DFT results

Nb4Ta2CN5 (#12), (100) slab, thickness t = 11.3 Å
functional: r2SCAN
average nearest-neighbor distance: 2.144 Å
film thickness (nucleus to nucleus): 9.720 Å
minimum distance between any two atoms: 2.035 Å

MnZnAsO (#129)
functional: WC
remark: doubtful
electronic DOS in a window of about ±0.4 eV centered on the Fermi energy: 0.367 states/eV per atom

CdCN2 (#166), (11-20) slab, thickness t = 8.8 Å
functional: GAM
remark: doubtful: it includes the strain energy of another functional's geometry
γ_surf: 0.45 J/m2

IrLaCa2Sr (#10), Rh dopant on an Ir site (Rh_{Ir}), sublattice concentration 1/6
functional: r2SCAN+rVV10
remark: doubtful: it includes the strain energy of another functional's geometry
substitution energy: 0.04 eV

MoTa5N6 (#157), P dopant on a N site (P_{N}) (next to 5 Ta), sublattice concentration 1/18
functional: PBEsol
electronic DOS in a window of about ±0.4 eV centered on the Fermi energy: 0.323 states/eV per atom

Mo2WSSe5 (#8)
functional: HSE06+D3
lattice constant a: 16.86 Å
b: 3.244 Å
cell length c: 6.785 Å
volumetric mass density: 7.471 g/cc
average nearest-neighbor distance: 2.468 Å
∠(a, c) of the conventional cell: 105.9 °

IrCa4 (#221)
functional: mBEEF
electronic DOS in a window of about ±0.4 eV centered on the Fermi energy: 0.619 states/eV per atom

ordered In0.25Ga0.75P0.5As0.5 (#38), Sn dopant on an As site (Sn_{As}), sublattice concentration 1/8
functional: mBEEF
remark: doubtful
net spin magnetisation per cell: 0.222 μ_B
highest spin moment of any atom: 0.046 μ_B

La4RhPd (P4/mcc), neutral O interstitial, 24-atom cell, from the pure elements
functional: r2SCAN
ΔEf: -5.31 eV

NbK3O2Se2 (#42)
functional: SCAN
remark: doubtful: it includes the strain energy of another functional's geometry
E_f: -1.90 eV/atom

YZrAs (I4/mmm), (100) surface, 8.1 Å film
functional: HISS
theoretical E_gap: 0.00 eV

ScPdSi (P-6m2), (11-20) surface, 10.6 Å film
functional: r2SCAN
average nearest-neighbor distance: 2.548 Å
film thickness (nucleus to nucleus): 8.571 Å

Ga5Co2La (#71), (100) slab, thickness t = 4.0 Å
functional: HSE06
theoretical E_gap: 0.00 eV

Ag3MgCa2 (#164), Ta dopant on a Ca site (Ta_{Ca}) (site 2 of 3), sublattice concentration 1/12
functional: PBEsol
substitution energy: 2.12 eV

Ti2WNbC4 (#12)
functional: r2SCAN
theoretical E_gap: 0.00 eV

Rh2Sc3Mg3 (#189)
functional: r2SCAN
electronic DOS in a window of about ±0.4 eV centered on the Fermi energy: 0.691 states/eV per atom

ordered Hf0.25Ti1.75CN (#160)
functional: PET-OMat-S (machine-learned potential)
E_f: -1.35 eV/atom

Au5Cu (P-62m), (10-10) surface, 8.5 Å film
functional: HSEsol
remark: doubtful: it includes the strain energy of another functional's geometry
γ_surf: 1.26 J/m2

PdPt3Y2Ge4 (#21), Cu dopant on a Pt site (Cu_{Pt}) (4-fold site), sublattice concentration 1/9
functional: PBEsol
substitution energy: 0.90 eV

Mg2GeSe4 (#121)
functional: PBEsol
total (electronic + ionic) dielectric constant: 8.3

Ni3Ba (#194), Y dopant on a Ba site (Y_{Ba}), sublattice concentration 1/8
functional: PBEsol
substitution energy: -0.42 eV

FeCuSr2O3S (#129), (100) slab, thickness t = 3.8 Å
functional: r2SCAN
electronic DOS in a window of about ±0.2 eV centered on the Fermi energy: 0.240 states/eV per atom
spin polarisation near the Fermi level: -74.56 %
highest spin moment of any atom: 3.687 μ_B

MgRbSb (#129)
functional: PBEsol
C13: 13.22 GPa
C33: 31.64 GPa
C44: 9.89 GPa
VRH Poisson's ratio: 0.242
speed of sound (longitudinal, polycrystalline): 3.261 km s⁻¹
polycrystalline shear wave velocity: 1.902 km s⁻¹

Sc4Y (#87)
functional: r2SCAN
E_f: 0.08 eV/atom

MoRu3Al2 (Cmmm)
functional: MACE-MPA-0 (machine-learned potential)
V/N: 14.1 Å3/atom

Nb3MoCo3 (P6mm)
functional: RPA@r2SCAN
E_f: -0.12 eV/atom

Mg2Sc3Ni2 (Cmmm), (110) surface, 7.2 Å film
functional: HSE06
magnetization M: 0.08 μB/atom

Sn5Ge7 (#143), As dopant on a Ge site (As_{Ge}) (next to 1 Ge and 3 Sn), sublattice concentration 1/21
functional: HSE06
electronic DOS in a window of about ±0.4 eV centered on the Fermi energy: 0.169 states/eV per atom

ordered Sn0.5Ge0.25Si0.25O2 (#10)
functional: r2SCAN
direction-averaged optical dielectric constant: 3.933
zero-frequency electronic refractive index (directional average): 1.983

ordered Mg0.25Zn0.75LaSn (#12)
functional: r2SCAN+SOC
electronic DOS in a window of about ±0.4 eV centered on the Fermi energy: 0.481 states/eV per atom
alloy formation enthalpy from the I4/mmm parent compounds MgLaSn and ZnLaSn: 3.431 meV atom⁻¹

NiPt2Ta (#59), (100) slab, thickness t = 11.0 Å
functional: PBEsol
theoretical E_gap: 0.00 eV

CdPdY (#189)
functional: r2SCAN
volumetric mass density: 7.870 g/cc
average nearest-neighbor distance: 2.871 Å
lattice constant a: 7.559 Å
cell length c: 3.937 Å
mean Cd–neighbor distance (4 nearest neighbors): 2.809 Å
experiment: a = 7.56 Å (Guinier powder X-ray diffraction)